First-principles data

At the r2SCAN level, MgZn4Se3Te2 in Cm ((001) biaxial strain, ε = +1%) shows a calculated Eg^dir of 1.761 eV.
At the r2SCAN+D3(BJ) level, RbCsZnO2 in I4mm shows a calculated Eg^dir of 2.498 eV.
According to HSE06+D3, 2H-SnS2 in P-3m1 ((10-10) biaxial strain, ε = +1.6%) has a calculated Eg^dir of 2.779 eV, an E_strain of 2.431 meV/atom and an average in-plane normal stress (+ tensile, − compressive) of 1.098 GPa. Experiment gives unstrained SnS2 (CdI2 type (C6), P-3m1) a smallest direct gap of 2.88 eV (direct transition, optical absorption).
At the HSE06 level, YLuPAsO8 in I-4m2 (same cell size and shape as YLuVAsO8) shows a calculated Eg^dir of 6.004 eV.
According to HSE03+SOC, AuAlTe2 in R-3m has a calculated Eg^dir of 1.291 eV.
According to HSE06, MgZn4S3Te2 in Imm2 (under uniaxial strain of +2% in the [100] direction, other dimensions fixed) has a calculated Eg^dir of 2.101 eV.
At the HSE06 level, rhombohedral Ca3SiO5 ((10-10) biaxial strain, ε = -3.6%) shows a calculated Eg^dir of 4.736 eV.
According to PBEsol+D3(BJ), Na2PbGeSe4 in Cm ((010) plane strained biaxially by +2.25%, remaining dimensions unchanged) has a calculated Eg^dir of 1.469 eV.
At the r2SCAN level, GeSi3 in Cmcm shows a calculated Eg^dir of 0.762 eV.
According to rSCAN, Ga2AlN3 in P3m1 (P = 10 GPa) has a calculated Eg^dir of 3.291 eV. Experimentally, Ga2AlN3 (alloy, P63mc) has a band gap of 4.09 eV (film, photoluminescence peak).
According to HSE06, Cd2Zn2S3Te in Amm2 (P = 4 GPa) has a calculated Eg^dir of 1.186 eV.
According to r2SCAN, GeHfO3 in P21/m has a calculated Eg^dir of 2.959 eV.
At the r2SCAN-L level, InGaN2 in P3m1 shows a calculated Eg^dir of 0.380 eV. As measured, In0.5Ga0.5N (alloy, wurtzite, P63mc) has a band gap of 1.75 eV (film, 295 K, optical absorption).
According to DSH+SOC, Pb2MgS2Se in P-3m1 has a calculated Eg^dir of 0.936 eV.
At the HISS level, AgYSSe in R3m (same cell size and shape as NaYSSe) shows a calculated Eg^dir of 3.764 eV.
According to PBEsol, anatase-type ZrO2 in I41/amd has a calculated Eg^dir of 4.119 eV. Experiment gives ZrO2 (monoclinic, P21/c) a smallest direct gap of 5.3 eV (electron energy loss spectroscopy).